Calculated properties

We ran optPBE-vdW on Sc4As3 (R-3m) (at 4 GPa) and found that its calculated VBM–CBM gap is 0.00 eV.

We ran HSE06 hybrid DFT on fergusonite LuNbO4 (C2/c) (-1% uniaxial strain along [010]) and found that its calculated VBM–CBM gap is 5.30 eV.

We ran DD-PBE0 on CsCoC4O4 (I-4) and found that its calculated VBM–CBM gap is 6.60 eV.

We ran HSE06 hybrid DFT on niobium diboride (P6/mmm) (on the lattice of WB2) and found that its calculated VBM–CBM gap is 0.00 eV. In the lab, unstrained NbB2 (P6/mmm) shows a band gap of 0 eV (a metal, no gap).

We ran GW (G₀W₀@PBEsol) on Al2Ti2O7 (C2/m) and found that its calculated VBM–CBM gap is 5.28 eV.

When Cs2InBiI6 (R3) is calculated with HSE06 hybrid DFT, the calculated VBM–CBM gap is 0.79 eV.

When SiCl3 (R-3) is calculated with rev-vdW-DF2, the calculated VBM–CBM gap is 4.96 eV.

We ran DD-r2SCANH on Sr2NbIrO6 (Fm-3m) and found that its calculated VBM–CBM gap is 2.99 eV.

We ran r2SCAN+rVV10 on L12 Fe3Ga (Pm-3m) (-2.25% uniaxial strain along [111], other dimensions held) and found that its calculated VBM–CBM gap is 0.00 eV.

When Ti4MoGeSi2 (Imm2) (+2.4% biaxial strain in the (001) plane) is calculated with HISS, the calculated VBM–CBM gap is 0.00 eV.

We ran WC on B-Ta2O5 (C2/c) and found that its calculated VBM–CBM gap is 3.03 eV. When Ta2O5 (phase not stated) is measured, the band gap is 3.9 eV.

We ran DFT (PBEsol) on CrPt2Cu (P4/mmm) and found that its calculated VBM–CBM gap is 0.00 eV.

We ran HSE06 hybrid DFT on Y2Nb2SiO9 (C2/m) (on the lattice of La2Nb2SiO9) and found that its calculated VBM–CBM gap is 0.84 eV.

We ran DFT-LDA on CsVCl6 (F-43m) and found that its calculated VBM–CBM gap is 0.62 eV.

When Cd6Si2NF (Fm-3m) (on the lattice of Ca6Si2NF) is calculated with HSE06 hybrid DFT, the calculated VBM–CBM gap is 0.00 eV.

When Li2HgSnS2Te2 (C2) is calculated with HSE06 hybrid DFT, the calculated VBM–CBM gap is 1.89 eV.

We ran DFT (PBEsol) on Hg4ZnSeTe4 (R3m) (-0.5% uniaxial strain along [0001]) and found that its calculated VBM–CBM gap is 0.00 eV.

We ran HSE06 hybrid DFT on W2Pb2S5Se3 (P3m1) (at 1 GPa) and found that its calculated VBM–CBM gap is 0.00 eV.

We ran HSE06 hybrid DFT on AgPbSeBr (P4/nmm) and found that its calculated VBM–CBM gap is 0.00 eV.

When bcc Fe (Im-3m) (+2% biaxial strain in the (110) plane) is calculated with PBEsol+DMFT, the calculated VBM–CBM gap is 0.00 eV. Experiment gives unstrained Fe (Im-3m) a band gap of 0 eV (a metal, no gap).

We ran HSE06 hybrid DFT on UCu2P2O10 (C2/m) and found that its calculated VBM–CBM gap is 3.77 eV.

We ran HSE06 hybrid DFT on BaLaMn2S5 (P4/mmm) (+1.5% biaxial strain in the (001) plane, other dimensions held) and found that its calculated VBM–CBM gap is 0.00 eV.

We ran mBEEF on ZnCuAl4O8 (F-43m) (at 2 GPa) and found that its calculated VBM–CBM gap is 0.00 eV.

When Fe5Sn (C2/m) (spins ferromagnetic) is calculated with HSE06 hybrid DFT, the calculated VBM–CBM gap is 0.00 eV.

When TlTaF6 (R-3) is calculated with DD-r2SCANH, the calculated VBM–CBM gap is 8.49 eV.

When stannite Cu2HgSnSe4 (I-42m) is calculated with vdW-DF2, the calculated VBM–CBM gap is 0.00 eV. Experimentally, it has a band gap of 0.17 eV (stannite, 300 K, direct).

We ran HSE12s on chromium diboride (R-3m) and found that its calculated VBM–CBM gap is 0.00 eV. Experiment gives CrB2 (P6/mmm) a band gap of 0 eV (a metal, no gap).

We ran optB86b-vdW on SnGeAs2 (I-42d) and found that its calculated VBM–CBM gap is 0.00 eV.

When In6P4SbAs (C222) is calculated with evGW@r2SCAN, the calculated VBM–CBM gap is 0.70 eV.

We ran DFT-LDA on Sn2Pb2GeSTe4 (Imm2) (+1% biaxial strain in the (001) plane, other dimensions held) and found that its calculated VBM–CBM gap is 0.59 eV.

When Ag6GeSO8 (I4_1/amd) (+1.5% shear strain between [100] and [001]) is calculated with DFT (PBEsol), the calculated VBM–CBM gap is 0.00 eV.

We ran HISS+SOC on TaTiCo3Cu (R3m) (+2.4% uniaxial strain along [0001]) and found that its calculated VBM–CBM gap is 0.00 eV.